Calculated properties

* Al4Ir3Os (space group Im-3m, #229), (211) face: DFT (PBEsol) E_vac − EF 4.86 eV
* Sc7Ti2TaN10 (space group C2/m), (31-4) surface: DFT (r2SCAN) specific surface energy 1.42 J/m^2
* AuCl6Ge2Li (space group Pa-3, #205): DFT (r2SCAN) modulus of rigidity 9 GPa, modulus of elasticity in tension 21 GPa
* CoMn2N3 (space group P-3m1, #164), (10-11) face: DFT (r2SCAN) E_vac − EF 4.04 eV
* BaNbO6RbTi (space group P4mm, #99): r2SCAN+rVV10 theoretical Kane parameter Ep for the transition across the lowest direct bandgap 0.04 eV
* Bi2F4Hg4O4Ta (space group P-1, #2), wavelength: 633, thickness: 10: r2SCAN+rVV10 lowest of the three principal plasma energies 0.02 eV, plasma frequency anisotropy ωp,mid/ωp,max along the principal axes 0.99, transparency bandwidth above the lowest plasmon energy 0.00 eV, reflectance (633 nm) 46 %, −ε′/ε″ (633 nm) 1.06, color coordinate L* 71
* AsB (space group P4_2/mnm, #136): DFT (r2SCAN) K0 129 GPa [measured: AsB (zinc blende, F-43m): bulk modulus = 148 GPa]
* CrB-type GeY: DFT (r2SCAN) density 5.90 g/cm³, energy above the lowest-energy combination of other phases -37 meV atom⁻¹, atomisation energy per atom 4.98 eV per atom, Fermi-level density of states 0.44 per eV per atom
* Bi6O6TeBr4 (space group R-3m): hybrid DFT (HSE06) magnetization M 0.00 μB per atom
* Se8SrTaTiTl5 (space group P2, #3), (110) face: r2SCAN+rVV10 specific surface energy 0.29 J/m^2
* Sc4Si3 (space group I-43d): DFT (r2SCAN) (remark: only rough, in a semimetal) plasma frequency anisotropy ωp,mid/ωp,max along the principal axes 1
* PrWN3 (space group Pna21): r2SCANh static dielectric constant 59.2